Computed values

| Formula | Symmetry | System | Theory | Remark | Result | measured |
|---|---|---|---|---|---|---|
| anatase (titanium dioxide) | - | +2% uniaxial strain along [110] | DFT (PBEsol) | - | mean transverse strain -0.840 % | - |
| KYIn<sub>2</sub>Sb<sub>2</sub> | #25 | at 3 GPa | DFT (PBE) | doubtful | density of states within about 0.2 eV of the Fermi level 0.259 states/eV per atom | - |
| InBSb<sub>2</sub> | #156 | at 3 GPa | DFT (PBEsol) | - | density of states within about 0.2 eV of the Fermi level 0.276 states/eV per atom; mean Fermi velocity 5.465 10⁵ m/s | - |
| CsBrF6 | R-3 | - | DFT (PBEsol) | - | volume 18 Å³ per atom | volume = 17.48 Å³/atom (diffraction) |
| KLaTi<sub>2</sub>O<sub>6</sub> | #25 | - | DFT-LDA | - | formation energy -3.5 eV per atom | - |
| InN (indium nitride) | - | -1.5% biaxial strain in the (0001) plane | PET-OMat-S+D3(BJ) (machine-learned potential) | without LO-TO splitting | highest zone-center phonon 566 cm⁻¹ | InN (F-43m): highest zone-centre phonon = 457 cm⁻¹ (film, Raman scattering) |
| NaTl-type LiCd | - | - | PET-OMat-S (machine-learned potential) | - | volume 19 Å³ per atom | - |
| CuSn<sub>2</sub>ZnO<sub>4</sub> | #99 | at 1 GPa | r2SCAN+D3(BJ) | - | change in volume -2.288 % | - |
| ordered Pd<sub>2</sub>Ge<sub>0.5</sub>Si<sub>0.5</sub> | #187 | at 6 GPa | DFT (PBE) | - | change in volume -3.459 % | - |
| ordered In<sub>0.5</sub>Ga<sub>0.5</sub>N | #156 | +0.5% biaxial strain in the (10-10) plane | DFT (PBE) | - | lowest optical phonon at the zone centre (negative if imaginary) 105.1 cm⁻¹ | - |
| Cd2ZnS2Se | Imm2 | -1.2% uniaxial strain along [010] | PW91 | - | computed band gap 1.2 eV | - |
| TiHfCN | R3m | - | WC | - | density of states within about 0.2 eV of the Fermi level 0.298 states/eV per atom; mean Fermi velocity 6.695 10⁵ m/s | - |
| tsumoite (bismuth monotelluride) | - | on the lattice of SbTe | rVV10 | - | elastic constant C44 42.10 GPa; Poisson's ratio (Hill average) 0.285 | - |
| WSiO4 | I-4m2 | - | DFT (PBE) | - | volume 18 Å³ per atom | - |
| CaSnO3 | R-3 | - | HSE06@PBE | - | computed band gap 4.7 eV | band gap = 4.4 eV (powder, optical absorption) |
| Hg<sub>2</sub>SnSe<sub>4</sub> | #82 | -1% biaxial strain in the (001) plane | DFT-LDA | - | lattice constant a 5.671 Å; lattice constant c 11.54 Å; density 7.477 g/cm³; mean distance to the nearest neighbour 2.579 Å; shortest distance from Se to its first shell of neighbours 2.551 Å; longest distance from Se to its first shell of neighbours 2.650 Å | unstrained Hg2SnSe4 (thiogallate (defect chalcopyrite), I-4): density = 7.13 g/cm³ (calculated from lattice parameters, X-ray); unstrained Hg2SnSe4 (I-4): a = 5.777, c = 11.557 Å (diffraction) |
| Nb<sub>2</sub>W<sub>3</sub>C<sub>2</sub>N<sub>3</sub> | #6 | +2% biaxial strain in the (010) plane | DFT-LDA | - | lattice constant a 5.124 Å; lattice constant b 2.796 Å; lattice constant c 7.824 Å; density 12.59 g/cm³; mean distance to the nearest neighbour 2.193 Å; shortest distance from N to its first shell of neighbours 2.172 Å | - |
| Hf2ZrGeSe8 | R3m, #160 | - | DFT (PBEsol) | - | volume 21 Å³ per atom | - |
| CuO2 | Fd-3m | - | MACE-MPA-0 (machine-learned potential) | - | formation energy -0.2 eV per atom | - |
| 2H-WSe2 | P63/mmc | - | r2SCAN+rVV10 | - | lowest optical phonon at the zone centre (negative if imaginary) 21.74 cm⁻¹ | - |
| BiSbS<sub>3</sub> | - | 2D sheet | WC | doubtful | electron affinity 5.3 eV | - |
| K4AgAuBi2 | C2/m | - | HSE06@PBE | - | computed band gap 1.4 eV | - |
| BN (boron nitride) | #42 | - | PET-OMat-S (machine-learned potential) | doubtful: it includes the strain energy of another functional's geometry | formation energy -1.3 eV per atom | BN (hexagonal (α, graphite-like), P63/mmc): formation enthalpy = -252.3 kJ/mol |
| Ag2PdBr4 | P4/mmm | - | PET-OMat-S (machine-learned potential) | - | lowest optical phonon at the zone centre (negative if imaginary) -77.11 cm⁻¹ | - |